Calculated properties

cubic Ge1 Mg2 Se4 (space group Fd-3m) (+1.5% isotropic strain within the (001) plane) was studied in LC-ωPBE, where its theoretical Eg (direct) equals 5.055 eV and its E(ε) − E(0) equals 3.023 meV atom⁻¹. When unstrained Ge1 Mg2 Se4 (orthorhombic, Pnma) is measured, the band gap is 2.02 eV (single crystal).

Within evGW0@r2SCAN, fluorite-type SiO2 (space group Fm-3m) is found to have a theoretical Eg (direct) of 3.737 eV. Experimentally, SiO2 (P42/mnm) has an optical gap of 8.75 eV (single crystal, 290 K, optical absorption threshold).

Within GW (G₀W₀@r2SCAN), monoclinic Ca5 Se1 Te4 (space group C2/m) is found to have a theoretical Eg (direct) of 3.727 eV.

trigonal Se10 Sn2 Ti1 Zr2 (space group P3m1) was studied in optB86b-vdW (remark: doubtful: the gap is so narrow that the bands may be crossed or inverted), where its theoretical Eg (direct) equals 0.205 eV.

triclinic C10H7N3 (space group P-1) (+2.4% isotropic strain within the (010) plane) was studied in r2SCAN+D3(BJ), where its theoretical Eg (direct) equals 2.477 eV.

Within TASK, SnSiGe2 (space group Pmm2) is found to have a theoretical Eg (direct) of 0.509 eV.

Within r2SCAN+rVV10, monoclinic O4 Sn3 (space group P21/c) (+3% isotropic strain within the (100) plane) is found to have a theoretical Eg (direct) of 2.575 eV.

monoclinic Cd2 Cl12 Ir2 K1 Rb1 (space group C2) (+2% uniaxial deformation along [100], cell otherwise fixed) was studied in r2SCANh, where its theoretical Eg (direct) equals 3.477 eV.

Within TASK, fergusonite YNbO4 (space group C2/c) (-0.75% biaxial strain in the (010) plane) is found to have a theoretical Eg (direct) of 4.900 eV. Measurements on unstrained YNbO4 (C2/c) find an optical gap of 4.3 eV (luminescence excitation spectrum).

Within GLLB-SC, triclinic C4H5IN2O (space group P-1) (pressurized to 2 GPa) is found to have a theoretical Eg (direct) of 5.160 eV.

monoclinic Te9 V2 (space group C2/c) was studied in HSE03, where its theoretical Eg (direct) equals 0.726 eV.

monoclinic C4H7BrINTe2 (space group Cc) (uniaxial [001] strain of +1%) was studied in HSE06, where its theoretical Eg (direct) equals 2.792 eV, its hole effective mass (harmonic mean over directions) equals 2.357 m0, its E(ε) − E(0) equals 0.051 meV atom⁻¹ and its σ (uniaxial, tension positive) equals 0.050 GPa.

tetragonal Mg1 Sc2 Se4 (space group I-4) was studied in HSE06, where its theoretical Eg (direct) equals 3.372 eV, its GH equals 9.22 GPa, its modulus of elasticity (Hill average) equals 24.47 GPa, its elastic stiffness c11 equals 28.65 GPa, its elastic stiffness c12 equals 20.39 GPa and its elastic stiffness c13 equals 20.15 GPa. As measured, Mg1 Sc2 Se4 (Fd-3m) has a band gap of 2.3 eV (powder, optical absorption).

triclinic B1 Ga1 In2 N1 P3 (space group P1) (-2% isotropic strain within the (010) plane) was studied in HSE06, where its theoretical Eg (direct) equals 0.723 eV, its E(ε) − E(0) equals 9.620 meV atom⁻¹ and its average in-plane normal stress (+ tensile, − compressive) equals -4.405 GPa.

Within r2SCAN, monoclinic Ag2 Ca2 S1 Se4 Zr1 (space group Cm) (in the unit cell of Sr2Ag2ZrSe4S) is found to have a theoretical Eg (direct) of 0.933 eV.

Within HSE06, monoclinic As1 F1 O4 Ti1 (space group C2/m) (in the unit cell of HfAsO4F) is found to have a theoretical Eg (direct) of 4.565 eV.